Simulation summary

In experiments on TiSi2 (Fddd), a = 4.8, b = 8.27, c = 8.55 Å (quoted from Rosenkranz and Frommeyer, on the paper's own axes) and the density is 4.13 g/cm³ (pycnometry). PBEsol gives C54 TiSi2 in Fddd a unit cell dimension a of 4.764 Å, a b of 8.180 Å, a cell length c of 8.522 Å, a volumetric mass density of 4.161 g cm⁻³, an average nearest-neighbor distance of 2.528 Å and a shortest interatomic contact of 2.521 Å.
PBE predicts that a substitutional N impurity at the O site (N_O) (site 3 of 4) in HfO₈Sn₃ in #10 (6.25% N) has a unit cell dimension a of 4.856 Å, a b of 3.238 Å, a cell length c of 9.709 Å, a mean dopant–neighbour distance over the 3 closest atoms of 2.133 Å and a per-atom volume change ΔV/V0 of 0.996 %.
PBEsol predicts that In5AlP3As3 in P3m1 has a unit cell dimension a of 4.178 Å and a cell length c of 20.48 Å.
r2SCAN gives Ag₁₂AuIn₃ in #47 a unit cell dimension a of 4.176 Å, a b of 5.912 Å and a cell length c of 11.75 Å.
In experiments on Al2O7Si2 (metakaolinite), the density is 2.6 g/cm³ (298 K). r2SCAN predicts that Al₂O₇Si₂ in #15 has a unit cell dimension a of 6.906 Å, a b of 7.654 Å, a cell length c of 9.401 Å, a volumetric mass density of 3.190 g cm⁻³, an average nearest-neighbor distance of 1.642 Å and a conventional unit-cell parameter β of 111.5 deg.
Experiment gives NiP3 (Im-3) a = 7.821 Å (NiP3 type, annealed at 200 C, traces of NiP2, XRD). PBEsol gives NiP3 in Im-3 a unit cell dimension a of 7.739 Å.
Experiment gives Ga (Cmce) a = 4.523, b = 7.661, c = 4.524 Å (diffraction, on the paper's own axes) and a density of 5.907 g/cm³ (at STP). PBE gives Ga in #64 a unit cell dimension a of 4.587 Å, a b of 7.782 Å, a cell length c of 4.604 Å, a volumetric mass density of 5.636 g cm⁻³, an average nearest-neighbor distance of 2.545 Å and a shortest interatomic contact of 2.545 Å.
PBEsol gives a substitutional Sn impurity at the Al site (Sn_Al) in AlCsO₂ in #227 (1 in 8) a unit cell dimension a of 8.273 Å, a mean dopant–neighbour distance over the 4 closest atoms of 2.001 Å and a per-atom volume change ΔV/V0 of 5.756 %.
PBE+D3(BJ) gives W substituting for Mo in MoVS2Se2 in P3m1 (1 in 4) a unit cell dimension a of 3.219 Å, a cell length c of 12.13 Å, a mean dopant–neighbour distance over the 6 closest atoms of 2.465 Å and a per-atom volume change ΔV/V0 of 0.204 %.
PBEsol gives a substitutional Te impurity at the S site (Te_S) in chalcopyrite CuInS₂ (1 in 16) a unit cell dimension a of 5.530 Å, a cell length c of 11.11 Å, a mean dopant–neighbour distance over the 4 closest atoms of 2.639 Å and a per-atom volume change ΔV/V0 of 2.228 %.
PBE gives a substitutional Al impurity at the Ge site (Al_Ge) in Ge₃Hf₅ in #193 (16.7% Al) a unit cell dimension a of 8.017 Å, a cell length c of 5.587 Å, a mean dopant–neighbour distance over the 11 closest atoms of 2.946 Å and a per-atom volume change ΔV/V0 of 0.796 %.
PBE+D3(BJ) predicts that MoS₄V in #51 has a unit cell dimension a of 11.73 Å, a b of 3.143 Å, a cell length c of 5.457 Å, a volumetric mass density of 4.540 g cm⁻³, an average nearest-neighbor distance of 2.351 Å and a mean interlayer distance of 5.867 Å.